First-principles data

Crystal; Symmetry; System; expt.; Theory; Remark; Result
ZnHf2Si; -; (010) surface slab, ca. 9 Å thick, in the ordered crystal's own setting; -; DFT-PBEsol; -; work function Φ 4.03 eV
AgLaCaTe3; P21/m, No. 11; (010)-oriented surface, thickness t = 4.3 Å; -; DFT-PBEsol; -; conduction band minimum below the vacuum level 3.76 eV
Zn3MgSe3Te; R3m, No. 160; (11-20)-oriented surface, thickness t = 4.1 Å; -; DFT-r2SCAN; -; ionization energy 6.03 eV
Ti2NbHfC4; Cm, No. 8; (010)-oriented surface, thickness t = 7.8 Å; -; rev-vdW-DF2; -; work function Φ 4.08 eV
Au2Rh6Ti; Immm, No. 71; -; -; DFT (LDA); doubtful: it includes the strain energy of another functional's geometry; energy of mixing ΔE_mix (reference states: TiRh8 and TiAu8, both in space group I4/mmm) 40.26 meV/atom
Zn3MgSe2S2; Cmm2, No. 35; -; -; PET-OMat-S (machine-learned potential); -; bulk modulus B_0 58 GPa
brookite TiO2; Pbca; (010) surface, 9.2 Å film; TiO2 (phase not stated): ionisation energy = 7.3 eV; DFT-r2SCAN; -; ionization energy 8.25 eV
InGa3; I4/mmm; (100) surface, 4.1 Å film; -; DFT-r2SCAN; doubtful; N(E) within ~0.2 eV of E_F 0.380 states/eV per atom
BaAgVTe3; P21/m; (100) surface, 7.8 Å film; -; DFT-PBEsol; -; work function Φ 4.11 eV
Ni2RuFe5Co8; Fmm2, No. 42; -; -; DFT-HSE06; doubtful: it includes the strain energy of another functional's geometry; energy of mixing ΔE_mix (reference states: Co4Fe3Ni and Co4Ru3Ni, both in space group P-4m2) 4.847 meV/atom
ZnCo2V2; P4/mbm, No. 127; -; -; DFT-PBEsol; -; "N(E) within ~0.2 eV of E_F 0.769 states/eV per atom; Voigt–Reuss–Hill shear modulus 67.00 GPa; Hill-averaged Young's modulus 181.4 GPa; C11 263.4 GPa; C12 171.7 GPa; C13 171.6 GPa"
BiAu2Pd2; P4/mbm, No. 127; (100)-oriented surface, thickness t = 3.6 Å; -; DFT-HSE06; -; work function Φ 4.78 eV
NiSc2As; Amm2, No. 38; (010)-oriented surface, thickness t = 5.5 Å; -; DFT-r2SCAN; -; calculated energy gap 0.00 eV
IrNaK2H6; Fm-3m, No. 225; -; -; DFT-r2SCAN; -; unit cell dimension a 8.020 Å
PtCo4Mn3; P-4m2, No. 115; Ir on the Co site (site 2 of 3), substitution level 1/16; -; PBEsol+DMFT; -; "maximum dynamically screened moment of a d shell in the paramagnetic state 2.995 Bohr magnetons; largest instantaneous d-shell moment m_inst 3.312 Bohr magnetons"
Pb2FeLiO6; R3, No. 146; neutral Fe-site vacancy, 40-atom supercell; -; DFT-HSE06; doubtful: the cells may be in different spin or electronic states, so their differences needn't come from the stated change; "N(E) within ~0.4 eV of E_F 0.000 states/eV per atom; net spin magnetic moment per cell 6 Bohr magnetons; maximum atom-resolved spin moment 1.800 Bohr magnetons"
hexagonal NiTe; -; -; -; DFT-PBEsol; -; "C33 176.9 GPa; C44 30.86 GPa; ν_VRH 0.358; longitudinal acoustic velocity (polycrystalline average) 4.390 km s⁻¹; shear sound speed (polycrystalline) 2.064 km s⁻¹; θ_D from elastic constants 265.5 K"
Bi2OS2; Cmc21, No. 36; neutral Bi-site vacancy (4-fold site), 30-atom cell, μ_i = μ_i(pure element); -; DFT-HSE06; doubtful: it includes the strain energy of another functional's geometry; formation enthalpy 3.59 eV
MnW4; I4/m, No. 87; (100)-oriented surface, thickness t = 3.4 Å; -; r2SCAN+rVV10; doubtful: it includes the strain energy of another functional's geometry; surface energy per unit area 3.56 J m-2
Zr2Se; P63/mmc, No. 194; -; Zr2Se (Pnnm): volume = 19.98 Å³/atom (diffraction); DFT-r2SCAN; -; mean atomic volume 21.9 Å³/atom
ScO; P63/mmc, No. 194; Cl on the O site, substitution level 1/18; -; DFT-PBEsol; -; N(E) within ~0.4 eV of E_F 0.336 states/eV per atom
NaFrH2; P4/nmm, No. 129; neutral Na-site vacancy, 32-atom cell, μ_i = μ_i(pure element); -; AM05; doubtful: it includes the strain energy of another functional's geometry; formation enthalpy 2.49 eV
Ga2InP2As; Imm2, No. 44; -; -; DFT-HSE06; -; calculated energy gap 1.51 eV
Hf2TaNbC4; R-3m; -; -; DFT-r2SCAN; -; "unit cell dimension a 3.213 Å; cell length c 31.59 Å"
FeIrB; -; (100) film, about 8 Å thick (on the ordered crystal's own axes), with Co for the outermost Fe; -; DFT-PBEsol; -; work function Φ 5.10 eV
Cr2Ti5C2N5; R3m, No. 160; Pb on the Ti site (site 3 of 5), Pb doping level: 20%; -; DFT-PBEsol; -; "N(E) within ~0.4 eV of E_F 0.385 states/eV per atom; spin polarization near E_F 22.50 %; net spin magnetic moment per cell 4.25 Bohr magnetons; maximum atom-resolved spin moment 2.154 Bohr magnetons"
BiSb2Te4; R-3m; neutral Sb-on-Te antisite (3-fold site), 28-atom cell, from the pure elements; -; HSE06+D3(BJ); doubtful: it includes the strain energy of another functional's geometry; formation enthalpy -0.07 eV
LaY2Pd9; P4/mmm; -; -; DFT-PBEsol; -; N(E) within ~0.4 eV of E_F 0.542 states/eV per atom
HfMnIr2Co2Al2; P-4m2; neutral Hf vacancy, 32-atom cell; -; DFT-PBEsol; -; "N(E) within ~0.4 eV of E_F 0.597 states/eV per atom; spin polarization near E_F 35.99 %; net spin magnetic moment per cell 16.96 Bohr magnetons; maximum atom-resolved spin moment 2.901 Bohr magnetons"
Al2Fe3B2; Cmmm, No. 65; (100)-oriented surface, thickness t = 5.8 Å; -; SevenNet-0 (machine-learned potential); -; surface energy per unit area 2.54 J m-2
SrPd2Al; P63/mmc; -; -; DFT-PBEsol; without LO-TO splitting; ω_max(Γ) 301 1/cm
SrGe2Sb2; C2/m, No. 12; -; -; N12; -; bulk modulus B_0 40 GPa